DFT results

- Sc2RuNi (space group P4/mmm, tetragonal): PBEsol lowest zone-center optical phonon frequency (negative if imaginary) 143.7 cm⁻¹
- Ti2MoAu (space group P4/mmm), (110) surface, 11.3 Å film: PBEsol work function 4.4 eV
- C40 CrSi2 (space group P6222, hexagonal), Te_Cr, sublattice concentration 1/9: r2SCAN+SOC theoretical HOMO-LUMO gap 0.000 eV
- Ca6PdAu5(010) surface (space group Cmmm, orthorhombic), t_film = 15.1 Å: HSE06 DOS near EF (about ±0.2 eV) 0.496 states/eV per atom
- La3ZnIn2(110) surface (space group P4/mmm, tetragonal), t_film = 10.6 Å: HSE06 DOS near EF (about ±0.2 eV) 0.610 states/eV per atom
- HfTa5N6 (space group P-3m1, trigonal), B_N (site 3 of 3), sublattice concentration 1/24: HSE06 DOS near EF (about ±0.4 eV) 0.243 states/eV per atom
- Sb2Te3 (space group P-3m1, trigonal): SCAN+rVV10 average volume per atom 33 Å3/atom [measured: Sb2Te3 (R-3m): volume = 31.97 Å³/atom (302 K, diffraction)]
- Mg8O2AsS5 (space group Cm, monoclinic), long dopant–dopant distance: PET-OMat-S (machine-learned potential) E_int of the pair (< 0 for attraction) 0.100 eV
- MgScPd4Sn2 (space group R-3m), (11-20) surface, 11.4 Å film: HSE06 theoretical bandgap 0.0 eV
- AgLiMnAsTe4 (space group I-4): PET-OMat-S (machine-learned potential) average volume per atom 32 Å3/atom
- Sr2SnP2 (space group Cmc21): PET-OMat-S (machine-learned potential) average volume per atom 28 Å3/atom
- CsGeSb (space group Cmc21, orthorhombic): HSE06 average volume per atom 36 Å3/atom
- HfTi3Si2C6 (space group P3m1), neutral C vacancy (site 4 of 6), 48-atom cell: HSE06 (remark: doubtful: the moment doesn't fit the electron count, so bands are partly filled on this k-mesh) theoretical widest DOS gap near the Fermi level EF 0.571 eV, theoretical HOMO-LUMO gap 0.000 eV, net μ_spin per cell 1.5 Bohr magnetons, maximum local spin moment 0.183 Bohr magnetons
- CaPtP (space group P-6m2, hexagonal), Ag_Pt, 12.5% Ag substitution: PBEsol DOS near EF (about ±0.4 eV) 0.391 states/eV per atom
- In4Ga2AlP7 (space group R3m), neutral Al-on-Ga antisite (site 1 of 2), 42-atom cell, from the pure elements: MACE-MPA-0 (machine-learned potential) energy of formation -0.4 eV
- Ba2BiTaO6 (space group R-3, rhombohedral), Pb_Bi, sublattice concentration 1/4: r2SCAN energy of substitution 0.8 eV
- wurtzite ZnS, Re_Zn, sublattice concentration 1/24: SOGGA theoretical widest DOS gap near the Fermi level EF 1.421 eV, theoretical HOMO-LUMO gap 0.000 eV [measured: undoped ZnS (2H, P63mc): band gap = 3.91 eV (2 K, gap at Gamma)]
- Cs5H4Br (space group C2/m, monoclinic), neutral Vac_H (site 1 of 2), calculated in a cell of 30 atoms: PBEsol+D3(BJ) net μ_spin per cell 1 Bohr magnetons, maximum local spin moment 0.150 Bohr magnetons
- Sc2TeS (space group P63/mmc): HSE12s DOS near EF (about ±0.4 eV) 0.312 states/eV per atom
- V4CrCo(110) surface (space group P4/mmm, tetragonal), t_film = 4.1 Å: PET-OMat-S (machine-learned potential) γ_surf 2.6 J m-2
- Cs2MnBr6 (space group Fm-3m): MACE-MPA-0 (machine-learned potential) bulk modulus 7 GPa
- Hf2S2SeTe (space group Pm), In substituting for Hf (next to 2 S, 2 Se and 2 Te), 1 in 8: LDA (remark: doubtful: it includes the strain energy of another functional's geometry) energy of substitution 3.3 eV
- Cd3Zn3S4Se2 (space group P-4m2), neutral Zn vacancy (next to 2 S and 2 Se), 24-atom cell, from the pure elements: LDA (remark: doubtful: it includes the strain energy of another functional's geometry) energy of formation 3.7 eV
- LaZnHfAs3 (space group P21/m), neutral Zn-on-As antisite (next to 1 Hf, 2 La and 3 Zn), 24-atom cell: OFR2 DOS near EF (about ±0.4 eV) 0.267 states/eV per atom
- Hf4MoC3N2 (space group R-3m), neutral Hf vacancy (site 1 of 2), 30-atom cell: r2SCAN average outward displacement of the defect's nearest neighbors 0.122 Å, largest host-atom relaxation distance 0.139 Å
- Zr6B2CS3 (space group P-1), neutral H interstitial, 36-atom cell: r2SCAN DOS near EF (about ±0.4 eV) 0.306 states/eV per atom
- ordered In0.125Ga0.875P (space group Amm2, orthorhombic), neutral Vac_P (site 3 of 4), relative to the pure elements, supercell of 32 atoms: rSCAN (remark: doubtful: it includes the strain energy of another functional's geometry) energy of formation 3.8 eV
- Ni2B (space group I4/mcm, tetragonal), Sb_Ni, sublattice concentration 1/16: r2SCAN DOS near EF (about ±0.4 eV) 0.478 states/eV per atom
- ordered Mg0.4Hg0.2Zn0.4Se(11-20) surface (space group R3m, rhombohedral), t_film = 6.2 Å: PBEsol γ_surf 0.4 J m-2
- Ga(010) surface (space group Cmcm, orthorhombic), t_film = 4.0 Å: r2SCAN+D3(BJ) work function 4.6 eV [measured: Ga (A11, Cmce): work function = 4.16 eV (photoelectric)]
- MgCr4S8 (space group R-3m, rhombohedral): r2SCAN length of lattice vector a 6.965 Å, lattice parameter c 16.99 Å
- La5AgZn4 (space group P4/mmm), (110) surface, 7.9 Å film: r2SCAN (remark: doubtful: the cells may differ in a second way, such as a distortion that only some of them made, so their differences needn't come from the stated change) work function 3.1 eV